Computed values

crystal, space group, method, mean atomic volume [A^3/atom], expt.
YHfGa₆, "P4/mmm, no. 123", rev-vdW-DF2, 18.2, -
NbRu₃C, "Pm3̄m, no. 221", r2SCAN, 13.1, -
AuIn₃O₆, "C2/m, no. 12", HSE06, 12.8, -
Ti₄O, "P2/c, no. 13", r2SCAN, 14.3, -
scheelite-type terbium chromate(V), -, r2SCAN+U, 11.8, TbCrO4 (I41/amd): volume 13.44 Å³/atom (diffraction)
Sr₂La₂Cu₃FeO₁₀, "Pbam, no. 55", r2SCAN+U, 12.6, -
Ta₃Zn₃N, "Fd3̄m, no. 227", r2SCAN, 13.8, -
Zr₂Co, "I4/mcm, no. 140", r2SCAN, 18.6, volume 18.62 Å³/atom (diffraction)
Ag₂HgGeSe₂S₂, "C2, no. 5", HSE06, 24.9, -
ZnGa2GeN4, Pmn21, r2SCAN, 11.4, -
Sr₂Ga₂TaSbO₁₀, "P2/c, no. 13", r2SCAN, 13.5, -
BaMg2Cu, Cmcm, r2SCAN, 27.5, -
Ge3Te4, Pnma, r2SCAN, 31.7, -
Sr₃In₃Ga₂, "Cmcm, no. 63", r2SCAN, 28.8, -
niobium tetraiodide, "Cmc2₁, no. 36", r2SCAN+rVV10, 36.4, -
Nd₂IrAg, "P2₁/m, no. 11", r2SCAN, 24.8, -
Ca₃SnH₂, "Cmcm, no. 63", r2SCAN, 21.9, "volume 21.93 Å³/atom (296 K, diffraction)"
MgCd₂Te₃, "Cmc2₁, no. 36", r2SCAN, 34.8, -
LiRhS₂, "P3̄m1, no. 164", r2SCANh, 15.7, -
Ni7Si3, C2/m, r2SCAN, 10.6, -
Zr₂MoIn, "Fm3̄m, no. 225", r2SCAN, 20.3, -
alpha-PbO2-type magnesium hydride, -, r2SCAN, 9.9, MgH2 (P42/mnm): volume 10.27 Å³/atom (diffraction)
As₈Te₃, "R3̄m, no. 166", r2SCAN, 25.6, -
YMg₄Cu, "Cmmm, no. 65", r2SCAN, 21.9, -
BaSm₂CoO₅, "Imm2, no. 44", HSE06, 14.5, BaSm2CoO5 (Immm): volume 14.54 Å³/atom (diffraction)
La2FeO6, P-1, r2SCAN, 14.9, -
In₄SnTe₇, "Pc, no. 7", r2SCAN+rVV10, 38.4, -
brannerite-type CuV2O6, C2/m, r2SCAN+U, 11.0, -
Al₂SnO₅, "Pnnm, no. 58", r2SCAN, 12.5, -
bismuth copper oxytelluride, "P4/nmm, no. 129", r2SCAN, 19.5, -
Sr₃Fe₂MoO₉, "P3̄c1, no. 165", r2SCAN+U, 12.3, -
Ti₂GaN MAX phase, -, r2SCAN+rVV10, 12.8, -